Simulation summary

Formula	Symmetry	Case	Functional	Remark	Result	measured
magnesium zinc telluride (MgZnTe$_2$)	R3m	-	PET-OMAD-S (machine-learned potential)	without LO-TO splitting	highest optical phonon frequency at Γ 262 cm^-1	-
CaCu5-type SrCu$_5$	-	+4.5% biaxial strain parallel to (0001)	PET-OMat-S (machine-learned potential)	-	average volume per atom 16.9 A^3/atom	unstrained SrCu5 (P6/mmm): volume = 16.21 Å³/atom (diffraction)
wurtzite ZnS	P63mc	-1.2% uniaxial strain along [11-20]	Stillinger-Weber (force field)	-	strain energy 0.618 meV per atom; σ$_{uniaxial}$ (tensile > 0) -0.857 GPa	-
InGaO3	R32	+2% biaxial strain in the (0001) plane	GGA-PBEsol	-	calculated minimum direct energy gap 1.600 eV	unstrained InGaO3 (β-Ga2O3 type, C2/m): band gap = 3.3 eV (approximate)